Calculations on BaCoPtAs2 (I-4m2) (on the lattice of BaCoNiAs2) with PW91 yield a density of states within about 0.2 eV of the Fermi level of 0.681 states/eV per atom and a spin polarisation near the Fermi level of 12.38 %. With DFT (PBE), we obtain for TiYAl₂O₆ (titanium yttrium aluminum oxide) (P3̄m1, trigonal) a density of states within about 0.2 eV of the Fermi level of 0.268 states/eV per atom, a spin polarisation near the Fermi level of 100 % and a largest spin moment on one atom of 0.867 μB. Calculations on HfZrNb2N4 (P2/m) with DFT (PBEsol) yield a density of states within about 0.2 eV of the Fermi level of 0.347 states/eV per atom. Calculations on CaTiAsI (Pmm2, orthorhombic) with DFT (PBEsol) yield a density of states within about 0.2 eV of the Fermi level of 0.501 states/eV per atom, a mean Fermi velocity of 1.557 10⁵ m/s, a spin polarisation near the Fermi level of 91.66 % and a largest spin moment on one atom of 1.206 μB. Calculations on Mn₃SnC (manganese tin carbide) (Pm3̄m, cubic) (biaxially strained by -2% in the (001) plane) with LAK yield a density of states within about 0.2 eV of the Fermi level of 0.546 states/eV per atom, a spin polarisation near the Fermi level of -44.82 % and a largest spin moment on one atom of 3.054 μB. In experiments on unstrained Mn3SnC (cubic antiperovskite, Pm-3m), the ordered moment is 2.4 μB (powder, for Mn, neutron diffraction). With DFT (PBEsol), we obtain for ordered W₀.₅Mo₀.₅N (P6₃/mmc, hexagonal) a density of states within about 0.2 eV of the Fermi level of 0.353 states/eV per atom. With DFT (PBE), we obtain for RuNiSi₄ (ruthenium nickel silicide) (R3̄m, rhombohedral) (at 2.5 gigapascals) a density of states within about 0.2 eV of the Fermi level of 0.341 states/eV per atom. Calculations on Pt₅NiGe₂Si (Pm, monoclinic) with DFT (r2SCAN) yield a density of states within about 0.2 eV of the Fermi level of 0.242 states/eV per atom.